Computed values

Within r2SCAN, RbLiY2O4 [R-3m, #166] is found to have a volume of 14.6 Å³ per atom.

Within DD-RSH-CAM with spin-orbit coupling, demicheleite-(I) (bismuth sulfoiodide) [Pnma, #62] is found to have a calculated excess of the least direct gap over the band gap by DD-RSH-CAM of 0.02 eV.

BiCd2GaO6 [R3, #146] was studied in r2SCAN, where its volume equals 12.2 Å³ per atom.

Within HSE06, CuBSeS [Cc, #9] is found to have a calculated least direct gap of 2.37 eV.

A (210) slab of FeSi-type RuGe was studied in r2SCAN+rVV10, where its surface energy equals 2.10 J/m².

Na2NiO2 [Immm, #71] (ion: Na, by: vacancy, directions: 1) was studied in r2SCAN (on a learned potential's structures, which DFT didn't relax again where its forces were small, with any size correction from that potential's own relaxations), where its migration barrier for Na by vacancies equals 0.08 eV.

Within r2SCAN, ThCr2Si2-type BaRh2As2 is found to have a formation energy of -0.94 eV per atom.

TaV2SbO10 [P21/c, #14] was studied in r2SCAN+rVV10, where its net magnetic moment equals 0.00 μB per atom.

Within r2SCAN, CaPd2Sb [Fm-3m] is found to have a density of 8.13 g/cm³, a cohesive energy of 3.93 eV/atom and a states at Fermi level of 0.44 per eV per atom.

Within PBE, the (131) surface of LaSn [Cmcm] is found to have a work function of 3.09 eV.

Cs2CuSbCl6 [Fm-3m, #225] was studied in r2SCAN+rVV10, where its density equals 4.02 g/cm³, its energy above competing phases equals 17 meV/atom and its cohesive energy equals 3.20 eV/atom.

The (001) surface of Ta2Pd [P4/nmm] was studied in r2SCAN, where its surface energy equals 1.80 J/m².

Within r2SCAN, chlorspodiosite (Ca2(PO4)Cl) is found to have a net magnetic moment of 0.00 μB per atom.

Cs3MnCrO8 [R3m, #160] was studied in r2SCAN+U, where its calculated least direct gap equals 1.14 eV.

Within r2SCAN, LaCoCu [P-6m2, #187] is found to have a formation energy of 0.04 eV per atom.

CsNdHf2O6 [P4/mmm, #123] was studied in r2SCAN (remark: 4f moments left out), where its net magnetic moment equals 0.00 μB per atom.

Within r2SCAN+rVV10, the (110) surface of LiRuGa2 [Fm-3m] is found to have a surface energy of 1.30 J/m².

Rb2SnO2 [P21/c, #14] was studied in r2SCAN+rVV10, where its formation energy equals -1.53 eV per atom.

Within r2SCAN+D4, a (001) slab of Hf2N2ICl [Pmmn, #59] is found to have a surface energy of 0.09 J/m².

Within r2SCAN+rVV10, CuAlSnSe4 [I-4, #82] is found to have a net magnetic moment of 0.00 μB per atom.

Within r2SCAN+rVV10, BaBe3O4 [P-62c] is found to have a net magnetic moment of 0.00 μB per atom.

Within PBE, H in W–100 ppm Hf at 285 °C is found to have a trap's binding energy of 0.239 eV.

Within r2SCAN, cadmium sulfate [P6222, #180] is found to have a formation energy of -1.51 eV per atom. In the lab, CdSO4 (orthorhombic, Pmn21) shows a formation enthalpy of -933 kJ/mol (298 K).

Within PBEsol, LiInCO4 [Pnma, #62] is found to have a density of 4.85 g/cm³.

SnS doped to 10^19 cm⁻³ with lithium, grown at 450 °C in 10^−2.5 bar of hydrogen with the anion chemical potential a fraction 1 of the way from the anion-poor to the anion-rich limit, and subsequently annealed at 275 °C was studied in VASP (PBEsol with hybrid band edges) (remark: hydrogen from H2 or its compound with the anion, whichever gives it the lower chemical potential), where its log10 of the holes per cm³ equals 19.22, its log10 of the compensating charge per cm³ equals 13.32, its log10 of the solubility per cm³ equals 19.88 and its supersaturation equals -0.241 eV.

H_{i} in Lu5Ni2Sb [I4/mcm, #140] was studied in r2SCAN, where its binding energy of one added H atom equals 1.13 eV, its volume that one added H atom takes up equals 2.1 Å³ and its change of the cell's net moment with one H atom added equals 0.00 μB.

Within r2SCAN, Mo2CuAl5H [Pmm2, #25] is found to have a formation energy of -0.21 eV per atom.

Within r2SCAN+rVV10, a (010) slab of germanium monoxide [Pca21, #29] is found to have a semilocal ionisation energy of 5.12 eV and a semilocal electron affinity of 2.98 eV.

SrCu [P63/mmc] was studied in r2SCAN, where its net magnetic moment equals 0.00 μB per atom.

KSb4F13 [I-4, #82] was studied in r2SCAN, where its volume equals 16.1 Å³ per atom. In experiments on KSb4F13 (I4/m), the volume is 16.42 Å³/atom (diffraction).

Within r2SCAN+rVV10, a (11-21) slab of platinum monoboride [P-6m2, #187] is found to have a surface energy of 0.49 J/m².

AlGaIn2Sb4 under −2% strain was studied in VASP (HSE06, coarse mesh), where its radiative coefficient B equals 1.93 10⁻¹⁰ cm³/s, its log10 of the direct electron Auger coefficient Cn equals -27.66 cm⁶/s and its height of the lowest X or L valley equals -0.0907 eV.